PBE0@PBE predicts that Ga2AlP3 in Cm (Cm order with 44% unlike pairs) has a computed electronic band gap of 2.85 eV. rSCAN gives B2 RhGa in #221 a computed electronic band gap of 0.00 eV. r2SCAN meta-GGA predicts that In7GaP5Sb3 in R3m has a computed electronic band gap of 0.00 eV. DFT (PBEsol) gives cubic AgW3 in #225 (on the lattice of FeW3) a computed electronic band gap of 0.00 eV. HSE06 hybrid DFT predicts that LaAgAuGa2 in P4/nmm has a computed electronic band gap of 0.00 eV. DFT (PBEsol) predicts that trigonal In5Ga2SbN8 in #156 (on the lattice of In5Ga2AlN8) has a computed electronic band gap of 0.00 eV. HSE06+D3 gives fcc argon in #225 (-0.8% biaxial strain in the (111) plane) a computed electronic band gap of 10.20 eV. Experimentally, unstrained Ar (fcc, Fm-3m) has a band gap of 14.2 eV. SCAN+rVV10 predicts that monoclinic Zn4AtI7 in #8 has a computed electronic band gap of 1.77 eV. r²SCAN-L predicts that Bi4Te3S3 in Cm has a computed electronic band gap of 0.95 eV. Experiment gives Bi2Te1.5S1.5 (alloy, R-3m) a band gap of 0.2 eV (ARPES at 10-80 K). HSE06+D3 predicts that rhombohedral elemental sulfur (S) in #148 (at 1.5 GPa) has a computed electronic band gap of 3.16 eV. Experiment gives S (Fddd) at ambient pressure a band gap of 2.5 eV. HSE06 hybrid DFT gives orthorhombic Na3NbSe2Te2 in #42 a computed electronic band gap of 1.44 eV. HSE06+D3 predicts that triclinic In2Si4O11 in #2 has a computed electronic band gap of 4.06 eV. DFT (PBEsol) predicts that monoclinic Mg2PbZnTe4 in #6 (+1.5% uniaxial strain along [100], other dimensions held) has a computed electronic band gap of 0.66 eV. HSE06 hybrid DFT gives tetragonal Ta3PdIr2 in #123 a computed electronic band gap of 0.00 eV. evGW0@r²SCAN predicts that monoclinic Sc2As2Se3Te3 in #6 (at 4 GPa) has a computed electronic band gap of 0.46 eV. HSE06 hybrid DFT predicts that monoclinic Li2CdGeS3Te in #8 has a computed electronic band gap of 2.37 eV.